BLYP run on YAsO (Imm2, #44), (100) facet, film thickness 5.9 Å (remark: doubtful: it includes the strain energy of another functional's geometry) finished: surface energy = 0.8 J/m2
DFT-PBEsol run on V₆Mo (C2/m, #12), (100) facet, film thickness 13.3 Å finished: calculated band gap = 0.0 eV
DFT-PBEsol run on Ti₃Fe (Cmcm, #63), Vac_Ti⁰ defect (14-fold site), in the iron-rich limit, using a cell of 24 atoms finished: formation energy = 2.4 eV
HSE12 run on Ge₂SSe (P2₁/c, #14) finished: calculated smallest direct gap = 1.797 eV; vs measured: Ge2SSe (alloy, Pnma): smallest direct gap = 1.38 eV (polarised absorption and photoreflectance)